{"formula": "CdIn₇P₄As₃Sb", "sg": "#1", "case": "pair in the close arrangement", "xc": "r²SCAN", "length of lattice vector a [Å]": 8.486, "lattice parameter b [Å]": 8.540, "unit cell dimension c [Å]": 14.34, "shortest Cd···Cd pair distance d_min [Å]": 4.063}
{"formula": "Mo₃W intermetallic", "sg": "#225", "xc": "SevenNet-0 (machine-learned potential)", "atomic volume [Å3/atom]": 16}
{"formula": "bcc Fe", "sg": "Im-3m", "case": "Ag substituting for Fe, 1 in 32", "xc": "GGA-PBEsol", "density of states within about 0.4 eV of the Fermi energy [states/eV per atom]": 0.989, "spin polarisation near the Fermi level [%]": 23.36, "maximum spin magnetic moment on a single atom [μB]": 2.171}
{"formula": "Sr₂CuP₂O₈", "sg": "#12", "case": "neutral missing P atom, calculated in a cell of 26 atoms", "xc": "PBEsol+DMFT", "remark": "not the ground state", "maximum long-time d-shell magnetic moment in the paramagnetic phase [μB]": 0.858, "highest instantaneous on-site magnetic moment of the d electrons [μB]": 0.941}
{"formula": "Sr2CuO3", "sg": "Immm", "case": "Si substituting for Cu, 1 in 5", "xc": "HSE", "density of states within about 0.4 eV of the Fermi energy [states/eV per atom]": 0.071}
{"formula": "Ta₂CoAl₃ intermetallic", "sg": "#166", "xc": "r²SCAN", "density of states within about 0.4 eV of the Fermi energy [states/eV per atom]": 0.732}
{"formula": "Bi2SSe2", "sg": "R3m", "case": "sheet, 1 layer", "xc": "r2SCAN+D3(BJ)", "cleaving energy [J/m^2]": 0.3}
{"formula": "CaMgY₂Au₄ intermetallic", "sg": "#166", "case": "Ti replacing Ca, on 1 of 4 sublattice sites", "xc": "r²SCAN", "energy of substitution [eV]": 1.0}
{"formula": "ZrNi₅B₂ (zirconium nickel boride)", "sg": "#71", "case": "(010) slab, 15.2-Å-thick slab", "xc": "HSE", "density of states within about 0.2 eV of the Fermi energy [states/eV per atom]": 0.279}
{"formula": "RbTlS5", "sg": "Cm", "case": "neutral Tl vacancy, 28-atom cell", "xc": "DD-RSH-CAM", "theoretical largest spacing between adjacent energy levels near the Fermi level [eV]": 1.787, "theoretical HOMO-LUMO gap [eV]": 1.712, "net spin magnetic moment per cell [μB]": 1, "maximum spin magnetic moment on a single atom [μB]": 0.186}
{"formula": "ScHf₅N₆ (scandium hafnium nitride)", "sg": "#12", "case": "neutral missing Hf atom (site 3 of 3), relative to the pure elements, supercell of 36 atoms", "xc": "r2SCAN+SOC", "remark": "doubtful: it includes the strain energy of another functional's geometry", "E_f [eV]": 1.6}
{"formula": "Zr2TaGe2", "sg": "P4/mbm", "xc": "WC", "remark": "doubtful: it includes the strain energy of another functional's geometry", "E_form [eV atom⁻¹]": -0.8}
{"formula": "ZrTa₂SiC₄", "sg": "#156", "case": "(112̄0) slab, 6.7-Å-thick slab", "xc": "HSE", "theoretical band gap [eV]": 0.7}
{"formula": "ZrCr₂Al₄ intermetallic", "sg": "#139", "case": "(101) slab, 3.9-Å-thick slab", "xc": "HSE", "density of states within about 0.2 eV of the Fermi energy [states/eV per atom]": 0.430}
{"formula": "Mg₄La₂PtCu intermetallic", "sg": "#38", "case": "(010) slab, 10.8-Å-thick slab", "xc": "HSE", "workfunction [eV]": 3.2}
{"formula": "β-FeSi₂", "case": "Zr replacing Fe (site 2 of 2), on 1 of 16 sublattice sites", "xc": "r²SCAN", "theoretical largest spacing between adjacent energy levels near the Fermi level [eV]": 0.571, "theoretical HOMO-LUMO gap [eV]": 0.571, "lab value": "undoped FeSi2 (beta (orthorhombic), Cmce): band gap 0.81 eV (single crystal, 4 K, optical transmission)"}
{"formula": "YNiAl₅ intermetallic", "sg": "#123", "case": "Sc replacing Y, on 1 of 4 sublattice sites", "xc": "TM", "density of states within about 0.4 eV of the Fermi energy [states/eV per atom]": 0.334}
{"formula": "Ca₃Au₄Zn₇ intermetallic", "sg": "#2", "case": "neutral missing Au atom (5-fold site), relative to the pure elements, supercell of 28 atoms", "xc": "r2SCAN+SOC", "remark": "doubtful: it includes the strain energy of another functional's geometry", "E_f [eV]": 2.0}
{"formula": "Pd2AsTe", "sg": "P-6m2", "case": "(11-20) surface, 7.9 Å film", "xc": "HSEsol", "density of states within about 0.2 eV of the Fermi energy [states/eV per atom]": 0.375}
{"formula": "La2RhBi4", "sg": "P-4m2", "case": "neutral La interstitial, 28-atom cell", "xc": "HSEsol", "density of states within about 0.4 eV of the Fermi energy [states/eV per atom]": 0.443}
{"formula": "CoPt intermetallic", "sg": "#129", "xc": "r²SCAN", "atomic volume [Å3/atom]": 13, "lab value": "CoPt (P4/mmm): volume 13.34 Å³/atom (diffraction)"}
{"formula": "Rb2Sb2SSe3", "sg": "P1", "case": "As substituting for Se (site 1 of 3), 1 in 12", "xc": "DD-RSH-CAM", "remark": "doubtful", "theoretical largest spacing between adjacent energy levels near the Fermi level [eV]": 1.416}
{"formula": "TiNb₂Si₆ (titanium niobium silicide)", "sg": "#21", "case": "(001) slab, 13.1-Å-thick slab", "xc": "HSE", "theoretical band gap [eV]": 0.0}
{"formula": "Sr₂Zn₇Al intermetallic", "sg": "#21", "case": "Ca replacing Sr, on 1 of 6 sublattice sites", "xc": "HSE", "density of states within about 0.4 eV of the Fermi energy [states/eV per atom]": 0.406}